Computed values

| Compound | Symmetry | measured | Functional | Result |
|---|---|---|---|---|
| hexagonal BaZnGe | P-6m2 | BaZnGe (P63/mmc): volume 27.68 Å³/atom (diffraction) | OFR2 | mean atomic volume 26.5 Å³ per atom |
| cubic YCuPdIn | F-43m | - | hybrid DFT (HSE06) | E_form -0.69 eV atom⁻¹ |
| tetragonal Mg2GeSiAs4 | I-4 | - | DFT (r2SCAN) | ρ 3.880 g/cm³; average nearest-neighbor distance 2.433 Å; cell length a 5.939 Å; c-axis length 10.90 Å; average nearest-neighbor distance at the 4-coordinate Ge site 2.439 Å |
| tetragonal YNiHgSi2 | I-4m2 | - | HISS | density of states N(E) averaged over approximately E_F ± 0.2 eV 0.176 states/eV per atom |